First-principles data

Task: estimate the GGA-PBE result for substitutional Cl on the Se site (ClSe) in CGeSeZn (R3m, no. 160) (1 in 7).
Answer: lattice constant a 3.510 Å, c-axis length 19.14 Å, average of the 4 shortest interatomic distances from the doping site 2.522 Å and relative change in mean atomic volume 0.446 %

Task: estimate the GGA-PBE result for substitutional Sb on the Se site (SbSe) (site 3 of 3) in a sheet of Hf2S3Se3Sn (1 in 9).
Answer: lattice constant a 3.731 Å, unit-cell parameter b 19.85 Å, thickness d from the bottommost to the topmost atom 3.916 Å, average of the 3 shortest interatomic distances from the doping site 2.770 Å and change in the in-plane area per atom 2.041 %

Task: estimate the GGA-PBEsol result for substitutional Se on the N site (SeN) (next to 5 Hf and 1 Zr) in Hf5N6Zr (C2/m, no. 12) (8.33% Se).
Answer: lattice constant a 16.87 Å, unit-cell parameter b 3.238 Å, c-axis length 5.608 Å, average of the 6 shortest interatomic distances from the doping site 2.512 Å and relative change in mean atomic volume 5.585 %

Q: What does GGA-PBEsol give for SnGeSi2O8 (Pmmm)?
A: The lattice constant a is 2.868 Å, the unit-cell parameter b is 6.264 Å, the c-axis length is 6.274 Å, the calculated density is 5.534 g cm⁻³, the average nearest-neighbor distance is 1.840 Å and the average nearest-neighbor distance around Ge (CN = 6) is 1.882 Å.

Q: What does GGA-PBE give for Al2PAs (R3m) (under +1.2% of biaxial strain in the (0001) plane ({111} on the underlying cubic axes))?
A: The lattice constant a is 4.019 Å and the c-axis length is 19.35 Å.

Q: What does GGA-PBEsol give for substitutional Al on the Co site (AlCo) in CoCuSi2 (Pmc2_1, no. 26) (1 in 8)?
A: The lattice constant a is 3.440 Å, the unit-cell parameter b is 5.681 Å, the c-axis length is 5.101 Å, the average of the 6 shortest interatomic distances from the doping site is 2.501 Å and the relative change in mean atomic volume is 2.540 %.

Task: estimate the GGA-PBEsol result for zinc blende Si0.5Ge0.5.
Answer: lattice constant a 5.538 Å, calculated density 3.939 g cm⁻³, average nearest-neighbor distance 2.398 Å and smallest separation between two non-hydrogen atoms 2.398 Å

Task: estimate the PBE+D3(BJ) result for ordered MoS1.25Se0.75 (Pm, no. 6).
Answer: lattice constant a 5.531 Å, unit-cell parameter b 3.195 Å, c-axis length 12.33 Å, calculated density 5.951 g cm⁻³, average nearest-neighbor distance 2.431 Å and lattice angle β of the conventional cell 90.01 deg

Task: estimate the GGA-PBEsol result for GeSc2SeTe3 (Imm2, no. 44).
Answer: lattice constant a 5.714 Å, unit-cell parameter b 5.802 Å, c-axis length 11.24 Å, calculated density 5.564 g cm⁻³, average nearest-neighbor distance 2.758 Å and smallest interatomic separation 2.594 Å

Task: estimate the GGA-PBE result for substitutional Pb on the Ag site (PbAg) (site 2 of 3) in Ag5In3 (P-3m1, no. 164) (1 in 20).
Answer: lattice constant a 3.135 Å, c-axis length 20.22 Å, average of the 12 shortest interatomic distances from the doping site 3.076 Å and relative change in mean atomic volume 1.689 %

Q: What does GGA-PBE give for substitutional Ni on the Fe site (NiFe) in Bi2FeO6Sc (R3, no. 146) (1 in 4)?
A: The lattice constant a is 5.693 Å, the c-axis length is 14.32 Å, the average of the 6 shortest interatomic distances from the doping site is 2.025 Å and the relative change in mean atomic volume is -1.314 %.

Q: What does GGA-PBEsol give for ordered Ge0.2Si0.8C (P3m1, no. 156)?
A: The lattice constant a is 3.107 Å and the c-axis length is 12.72 Å.

Q: What does GGA-PBEsol give for Pd2Si (P-62m)?
A: The lattice constant a is 6.480 Å and the c-axis length is 3.432 Å.
When it is measured, a = 6.49, c = 3.45 Å (C22 type).

Q: What does GGA-PBE give for substitutional W on the Ta site (WTa) in ordered KTa0.5Nb0.5O3 (P4mm, no. 99) (1 in 4)?
A: The lattice constant a is 4.018 Å, the c-axis length is 8.051 Å, the average of the 6 shortest interatomic distances from the doping site is 1.961 Å and the relative change in mean atomic volume is -1.739 %.

Q: What does GGA-PBE give for As2GaIn2Sb (Cm, no. 8)?
A: The lattice constant a is 7.597 Å, the unit-cell parameter b is 13.07 Å and the c-axis length is 4.384 Å.

Q: What does GGA-PBEsol give for YAlIn2N4 (R-3m)?
A: The lattice constant a is 3.252 Å, the c-axis length is 31.33 Å, the calculated density is 6.972 g cm⁻³, the average nearest-neighbor distance is 2.260 Å, the average nearest-neighbor distance around In (CN = 6) is 2.328 Å and the average nearest-neighbor distance around Al (CN = 6) is 2.166 Å.

Task: estimate the GGA-PBEsol result for substitutional As on the Te site (AsTe) (site 5 of 6) in ordered Mg0.5Zn0.5Te (P3m1, no. 156) (16.7% As).
Answer: lattice constant a 4.320 Å, average of the 4 shortest interatomic distances from the doping site 2.593 Å and relative change in mean atomic volume -3.393 %

Q: What does GGA-PBEsol give for GeN4Si2 (Pm, no. 6)?
A: The lattice constant a is 7.742 Å, the unit-cell parameter b is 2.967 Å and the c-axis length is 7.771 Å.

Q: What does r²SCAN give for substitutional Se on the Br site (SeBr) in Ag3BrS (R3, no. 146) (25% Se)?
A: The lattice constant a is 6.729 Å, the c-axis length is 8.480 Å, the average of the 6 shortest interatomic distances from the doping site is 2.764 Å and the relative change in mean atomic volume is -0.890 %.

Task: estimate the GGA-PBE result for N substituting for C (site 1 of 6) in SnSi5C6 (P3m1) (16.7% N).
Answer: lattice constant a 3.176 Å, c-axis length 15.59 Å, average of the 4 shortest interatomic distances from the doping site 1.923 Å and relative change in mean atomic volume -0.633 %

Q: What does GGA-PBEsol give for substitutional W on the Mo site (WMo) in HfMoN2 (P-6m2, no. 187) (1 in 9)?
A: The lattice constant a is 2.972 Å, the c-axis length is 5.528 Å, the average of the 6 shortest interatomic distances from the doping site is 2.129 Å and the relative change in mean atomic volume is 0.038 %.

Task: estimate the GGA-PBE result for substitutional Se on the Sb site (SeSb) (3-fold site) in B3InP2Sb2 (Pm, no. 6) (25% Se).
Answer: lattice constant a 5.553 Å, unit-cell parameter b 3.296 Å, c-axis length 8.258 Å, average of the 2 shortest interatomic distances from the doping site 2.028 Å and relative change in mean atomic volume -0.761 %

Task: estimate the GGA-PBEsol result for substitutional Ga on the Sn site (GaSn) (site 2 of 2) in BiNaO6Sn2 (R3, no. 146) (1 in 6).
Answer: lattice constant a 5.605 Å, c-axis length 14.07 Å, average of the 6 shortest interatomic distances from the doping site 2.043 Å and relative change in mean atomic volume -1.945 %

Task: estimate the GGA-PBE result for BeZn3O4 (Cm).
Answer: lattice constant a 11.52 Å, unit-cell parameter b 3.125 Å, c-axis length 5.453 Å and lattice angle β of the conventional cell 117.2 deg

Task: estimate the GGA-PBEsol result for La2Sb (I4/mmm, no. 139).
Answer: lattice constant a 4.579 Å, c-axis length 18.00 Å, calculated density 7.030 g cm⁻³, average nearest-neighbor distance 3.278 Å and smallest interatomic separation 3.238 Å
In experiments on it, a = 4.629, c = 18.098 Å (diffraction) and the density is 6.87 g/cm³ (298 K, X-ray density).

Task: estimate the GGA-PBEsol result for substitutional Ga on the Pb site (GaPb) (next to 3 Se and 3 Te) in Pb3Se2Te (P-3m1, no. 164) (under -1.5% of biaxial strain in the (0001) plane ({111} on the underlying cubic axes), 8.33% Ga).
Answer: lattice constant a 4.324 Å, c-axis length 10.80 Å, average of the 6 shortest interatomic distances from the doping site 2.990 Å and relative change in mean atomic volume -1.407 %

Task: estimate the r²SCAN result for substitutional As on the C site (AsC) in CSi5 (I-4m2, no. 119) (1 in 5).
Answer: lattice constant a 3.654 Å, c-axis length 15.38 Å, average of the 4 shortest interatomic distances from the doping site 2.493 Å and relative change in mean atomic volume 4.004 %

Task: estimate the PBE+D3(BJ) result for substitutional Sb on the Se site (SbSe) in ordered MoS1.5Se0.5 (Pmm2, no. 25) (1 in 4).
Answer: lattice constant a 3.179 Å, unit-cell parameter b 12.42 Å, c-axis length 5.502 Å, average of the 3 shortest interatomic distances from the doping site 2.764 Å and relative change in mean atomic volume 1.206 %

Task: estimate the GGA-PBE result for Ti substituting for Al in GaAlAsSb (Pmm2) (under -3% of biaxial strain in the (001) plane ({001} on the underlying tetragonal axes), 25% Ti).
Answer: lattice constant a 4.103 Å, unit-cell parameter b 4.110 Å, c-axis length 6.210 Å, average of the 4 shortest interatomic distances from the doping site 2.590 Å and relative change in mean atomic volume 1.155 %

Q: What does r²SCAN give for S substituting for P (next to 6 Nb) in TaNb3As2P2 (Pmm2) (25% S)?
A: The lattice constant a is 3.366 Å, the unit-cell parameter b is 3.413 Å, the c-axis length is 11.60 Å, the average of the 6 shortest interatomic distances from the doping site is 2.550 Å and the relative change in mean atomic volume is -0.277 %.

Q: What does GGA-PBEsol give for ordered Sc0.5Al0.5N (R-3m, no. 166)?
A: The lattice constant a is 3.031 Å, the c-axis length is 14.68 Å, the calculated density is 4.264 g cm⁻³, the average nearest-neighbor distance is 2.110 Å and the average nearest-neighbor distance around Sc (CN = 6) is 2.189 Å.

Q: What does r²SCAN give for substitutional Cl on the Se site (ClSe) (next to 4 Pb and 2 Sn) in PbSe5Sn4 (I4/mmm, no. 139) (10% Cl)?
A: The lattice constant a is 4.299 Å, the c-axis length is 30.32 Å, the average of the 6 shortest interatomic distances from the doping site is 3.111 Å and the relative change in mean atomic volume is 1.203 %.